First-principles data

Nb4WCr3N4 in Amm2, -0.5% uniaxial strain along [100] by DFT-r2SCAN → a 3.019 Å, unit-cell edge length b 6.071 Å, lattice constant c 14.96 Å, density 9.294 g/cm3, mean nearest-neighbour distance 2.094 Å, smallest first-neighbour distance of nitrogen 2.031 Å
Al2NiCo4Ru in R-3m, rhombohedral by DFT-r2SCAN → a 4.056 Å, lattice constant c 19.84 Å, density 7.920 g/cm3, mean nearest-neighbour distance 2.445 Å
Zr2TiSe3Te3 in P3m1, at 1.5 GPa by r²SCAN+D3(BJ) → a 3.772 Å, lattice constant c 18.85 Å, density 6.077 g/cm3, mean nearest-neighbour distance 2.725 Å, smallest first-neighbour distance of zirconium 2.659 Å, maximum first-shell bond length around zirconium 2.885 Å
MnK2Se2 in Ibam, orthorhombic by DFT-r2SCAN (remark: not the ground state) → a 7.087 Å, unit-cell edge length b 13.24 Å, lattice constant c 6.524 Å, density 3.159 g/cm3, mean nearest-neighbour distance 2.858 Å; vs lab value: a = 7.166, b = 13.193, c = 6.44 Å (diffraction, on the paper's own axes)
Rb2TeO2F4 in I4/m by DFT-r2SCAN → a 5.910 Å, lattice constant c 9.748 Å, density 3.966 g/cm3, mean nearest-neighbour distance 2.130 Å
HfCa3Sr3O8 in C2/m, monoclinic, uniaxial strain ∥ [001]: -1% by DFT-HSE06 → a 9.809 Å, unit-cell edge length b 9.878 Å, lattice constant c 6.835 Å, density 4.806 g/cm3, mean nearest-neighbour distance 2.287 Å, smallest first-neighbour distance of hafnium 2.085 Å
Ba4Zn6TlSiSn8 in I-42m, tetragonal by DFT-r2SCAN (remark: doubtful: the k-mesh, or the interpolation on it, may be too coarse) → a 6.947 Å, lattice constant c 22.05 Å
Zn2Ni2NbTi in P-3m1, trigonal, biaxial ε_∥ = -1.5%, (0001) plane by DFT-r2SCAN → a 4.190 Å, lattice constant c 5.183 Å, density 8.196 g/cm3, mean nearest-neighbour distance 2.477 Å, smallest first-neighbour distance of zinc 2.420 Å, maximum first-shell bond length around zinc 2.766 Å
Na3Mn2BiO6 in C2/m, at 10 GPa by DFT-HSE06 → a 5.612 Å, unit-cell edge length b 9.159 Å, lattice constant c 5.631 Å, density 5.965 g/cm3, mean nearest-neighbour distance 2.032 Å, smallest first-neighbour distance of sodium 2.186 Å
SnW4V4 in Imm2, orthorhombic by DFT-r2SCAN → a 3.145 Å, unit-cell edge length b 9.334 Å, lattice constant c 9.393 Å, density 12.74 g/cm3, mean nearest-neighbour distance 2.611 Å, smallest first-neighbour distance of tin 2.761 Å
SnCu5Si in P4/mmm, tetragonal, uniaxial strain ∥ [110]: -3% by DFT-r2SCAN → a 3.954 Å, lattice constant c 6.187 Å, density 7.982 g/cm3, mean nearest-neighbour distance 2.450 Å, smallest first-neighbour distance of copper 2.359 Å, maximum first-shell bond length around copper 3.093 Å
ZrHg3Se2Br6 in P21/c, monoclinic by DFT-HSE06 → a 7.215 Å, unit-cell edge length b 7.814 Å, lattice constant c 13.74 Å, density 5.702 g/cm3, mean nearest-neighbour distance 2.586 Å, conventional-cell β 90.27 deg; vs lab value: a = 7.02, c = 13.51 Å (diffraction, on the paper's own axes); ZrHg3Se2Br6 (phase not stated): density 6.16 g/cm³ (calculated from lattice parameters, X-ray density)
CSe in P213 by HSE06+D3 (remark: doubtful: two programs disagree under rev-vdW-DF2) → a 6.644 Å
CdNaF3 in R3c, rhombohedral, uniaxial strain ∥ [11-20]: +1% by DFT-HSE06 → a 5.769 Å, lattice constant c 15.16 Å, density 4.359 g/cm3, mean nearest-neighbour distance 2.229 Å, smallest first-neighbour distance of sodium 2.274 Å, maximum first-shell bond length around sodium 2.408 Å
AlIn5N4P2 in P3m1, trigonal by DFT-r2SCAN → a 3.659 Å, lattice constant c 18.29 Å, density 5.631 g/cm3, mean nearest-neighbour distance 2.169 Å
Al5InAs5Sb in Cm, monoclinic, uniaxial strain ∥ [010]: -0.8% by DFT-HSE06 → a 13.68 Å, unit-cell edge length b 4.084 Å, lattice constant c 11.71 Å, density 4.192 g/cm3, mean nearest-neighbour distance 2.481 Å, smallest first-neighbour distance of aluminum 2.422 Å
Al5Ni3PtCo in I4mm, tetragonal, biaxial ε_∥ = +1.5%, (001) plane by DFT-r2SCAN → a 4.088 Å, lattice constant c 29.31 Å, density 7.661 g/cm3, mean nearest-neighbour distance 2.480 Å, smallest first-neighbour distance of aluminum 2.458 Å, maximum first-shell bond length around aluminum 2.891 Å
Ag3Pt6Ru in P3m1, trigonal by DFT-r2SCAN → a 2.763 Å, lattice constant c 23.58 Å, density 16.99 g/cm3, mean nearest-neighbour distance 2.743 Å
Ag3AsS4 in Pmn21, orthorhombic by DFT-HSE06 → a 7.907 Å, unit-cell edge length b 6.991 Å, lattice constant c 6.654 Å, density 4.756 g/cm3, mean nearest-neighbour distance 2.318 Å, smallest first-neighbour distance of arsenic 2.174 Å; vs lab value: a = 7.801, b = 6.973, c = 6.567 Å (diffraction, on the paper's own axes)
NiPdGe2 in P21/m, monoclinic, uniaxial strain ∥ [001]: -3.6% by DFT-r2SCAN → a 5.596 Å, unit-cell edge length b 3.577 Å, lattice constant c 5.833 Å, density 8.829 g/cm3, mean nearest-neighbour distance 2.387 Å, smallest first-neighbour distance of palladium 2.499 Å
GaAlFe2K2H12 in C2, monoclinic, biaxial ε_∥ = +1.5%, (001) plane by DFT-r2SCAN → a 12.66 Å, unit-cell edge length b 7.552 Å, lattice constant c 4.274 Å, density 2.600 g/cm3, mean nearest-neighbour distance 1.707 Å, smallest first-neighbour distance of aluminum 1.792 Å
HfRb4Se4 in I-42m, tetragonal by DFT-HSE06 → a 8.113 Å, density 3.031 g/cm3, mean nearest-neighbour distance 2.885 Å, smallest first-neighbour distance of hafnium 2.520 Å, maximum first-shell bond length around hafnium 2.520 Å
double perovskite TaLa2NaO6 by DFT-HSE06 → a 5.682 Å, unit-cell edge length b 5.973 Å, lattice constant c 9.900 Å, density 6.897 g/cm3, mean nearest-neighbour distance 2.097 Å, conventional-cell β 124.1 deg
Al2Ir3Mn in P-3m1, trigonal, under an applied pressure of 20 GPa by DFT-PBEsol → a 4.139 Å, lattice constant c 5.071 Å, density 15.13 g/cm3, mean nearest-neighbour distance 2.526 Å, smallest first-neighbour distance of manganese 2.535 Å, maximum first-shell bond length around manganese 2.541 Å
CsCuF4 in P4/mmm by DFT-r2SCAN → a 3.897 Å, lattice constant c 6.203 Å, density 4.803 g/cm3, mean nearest-neighbour distance 2.058 Å
ordered Zr0.5Ti0.5O2 in I41md, tetragonal by DFT-PBEsol → a 6.684 Å, lattice constant c 6.193 Å, density 4.875 g/cm3, mean nearest-neighbour distance 1.965 Å, smallest first-neighbour distance of zirconium 2.063 Å, maximum first-shell bond length around zirconium 2.098 Å; vs lab value: Zr0.5Ti0.5O2 (orthorhombic, Pbcn): density 5.15 g/cm³ (theoretical density from unit cell)
ZnFe2RuC in P4/mmm, tetragonal, uniaxial strain ∥ [001]: +3.6% by DFT-PBEsol → a 3.739 Å, lattice constant c 4.110 Å, density 8.385 g/cm3, mean nearest-neighbour distance 2.062 Å, smallest first-neighbour distance of carbon 1.870 Å, maximum first-shell bond length around carbon 2.055 Å
Mg2Cd8S6TeSe3 in Pm by DFT-r2SCAN → a 7.336 Å, unit-cell edge length b 4.241 Å, lattice constant c 17.45 Å, density 4.648 g/cm3, mean nearest-neighbour distance 2.559 Å, conventional-cell β 97.97 deg
GaAl4NP4 in Imm2, orthorhombic, uniaxial strain ∥ [001]: -2% by DFT-r2SCAN → a 3.763 Å, unit-cell edge length b 18.89 Å, lattice constant c 5.092 Å, density 2.895 g/cm3, mean nearest-neighbour distance 2.183 Å, smallest first-neighbour distance of gallium 2.169 Å
PtSn2S3Se3 in P3m1, trigonal, uniaxial strain ∥ [1-100]: -1% by HSE06+D3 → a 3.661 Å, lattice constant c 17.82 Å, density 6.109 g/cm3, mean nearest-neighbour distance 2.536 Å, smallest first-neighbour distance of selenium 2.474 Å, maximum first-shell bond length around selenium 2.664 Å
GeH3BCl5PSi in P21/m, monoclinic, under an applied pressure of 1 GPa by r²SCAN+D3(BJ) → a 7.943 Å, unit-cell edge length b 6.605 Å, lattice constant c 9.888 Å, density 2.082 g/cm3, mean nearest-neighbour distance 1.772 Å, mean radius of the first coordination shell around the phosphorus site 1.827 Å
Mo2WS3Se3 in Cm, monoclinic by r²SCAN+D3(BJ) → a 12.89 Å, unit-cell edge length b 3.235 Å, lattice constant c 9.848 Å, density 6.786 g/cm3, mean nearest-neighbour distance 2.439 Å, conventional-cell β 122.3 deg